DFT results

Within SevenNet-0+D3(BJ) (machine-learned potential), Li2SiF6 (space group P-31m) is found to have a C44 of 50.10 GPa, a Poisson's ratio from the Hill-averaged bulk and shear moduli of 0.202, a polycrystalline P-wave velocity of 6.444 km s⁻¹, a polycrystalline shear wave velocity of 3.937 km s⁻¹ and a Debye temperature Θ_D from the average sound velocity of 620.7 K.
Within DFT (LDA), ZnCd3O4 (space group Pm-3m) is found to have an average DOS within approximately ±0.4 eV of the Fermi level of 0.201 states/eV per atom.
Sr2Mg2Pd2Sn3Ge (space group C2) was studied in PET-OMat-S (machine-learned potential), where its arithmetic mean of the Voigt and Reuss shear moduli equals 23.02 GPa, its Hill-averaged Young's modulus equals 60.08 GPa, its maximum zone-centre phonon frequency ω_max of the modelled cell equals 276.9 cm^-1, its excess enthalpy over a mechanical mixture of I-4m2 SrMgPdGe2 and I-4m2 SrMgPdSn2 equals -0.544 meV/atom, its Poisson's ratio from the Hill-averaged bulk and shear moduli equals 0.305 and its polycrystalline P-wave velocity equals 3.744 km s⁻¹.
Within TM, Ti5Cu3 (space group Im-3m) is found to have an average DOS within approximately ±0.2 eV of the Fermi level of 1.747 states/eV per atom.
Within DFT-PBEsol, LiAlSi (space group F-43m) (remark: without LO-TO splitting) is found to have a highest Γ-point phonon frequency of 372 cm^-1.
Within r2SCAN+SOC, BaSiF6 (space group R-3m) (+3% uniaxial strain along [0001], other dimensions held) is found to have a calculated smallest direct gap of 8.542 eV.
IrIn2 (space group I4/mcm) was studied in N12 (remark: doubtful), where its average DOS within approximately ±0.2 eV of the Fermi level equals 0.520 states/eV per atom.
Within PET-OMAD-S (machine-learned potential), NiAs-type BaO (space group P6_3/mmc) is found to have a κ_l,avg (300 K) of 3.882 W/(m·K), a lattice thermal conductivity κ_⊥ (normal to c) at room temperature of 3.439 W/(m·K), a lattice thermal conductivity κ_L along c at room temperature of 4.769 W/(m·K) and a Tr(κ_L)/3 at room temperature with zero isotopic mass variance of 3.890 W/(m·K). When BaO (Fm-3m) is measured, the thermal conductivity is 3 W/(m K) (300 K, experimental value quoted from Landolt-Börnstein) and the thermal conductivity is 2.3 W/(m K) (300 K).